r²SCAN gives a neutral C_i center in ZrCo4Pd (F-43m) (simulation box of 24 atoms) a largest displacement magnitude among host-lattice atoms of 0.396 Å.

mBEEF gives Na (sodium) (Im-3m) a cell volume per atom of 39 Å³/atom. When it is measured, the volume is 39.49 Å³/atom (293 K, diffraction).

HSE06 gives a neutral Vac_Se center (site 2 of 2) in Sc4PSe2S (P2/m) (simulation box of 32 atoms) a DOS near EF (about ±0.4 eV) of 0.365 states/eV per atom.

r²SCAN predicts that Mg6Pd5Sn(001) (Immm) (13.3-Å-thick slab) has a surface energy γ of 1.2 J/m2.